## Be2ZnF6 (space group C222, No. 21), ε_biax = +1.6% in the (001) plane
PET-OMat-S (machine-learned potential) results
volume per atom: 15.7 Å^3/atom

## BaSrTi2O6 (space group Fm-3m), +1.2% biaxial strain in the (001) plane
rigid-ion Morse (force field) results
volume per atom: 12.6 Å^3/atom

## TaNbC2 (space group P4/mmm, No. 123)
PBEsol results
volume per atom: 11.0 Å^3/atom

## NiO (space group R-3m, No. 166)
PBEsol results
volume per atom: 8.7 Å^3/atom
observed: NiO (Fm-3m): volume 9.12 Å³/atom (diffraction)

## SiGe (space group Ama2, No. 40), -1.6% [100] uniaxial strain
Tersoff (force field) results
volume per atom: 21.1 Å^3/atom

## RbInSe (space group Cmcm)
MACE-MPA-0 (machine-learned potential) results
volume per atom: 33.1 Å^3/atom

## MgZnGaAl3O8 (space group R3m, No. 160), ε_biax = +0.8% in the (0001) plane
PET-OMat-S (machine-learned potential) results
volume per atom: 10.1 Å^3/atom

## Ag2TaNbO6 (space group R3), +1.6% biaxial strain in the (11-20) plane
PBEsol results
volume per atom: 12.1 Å^3/atom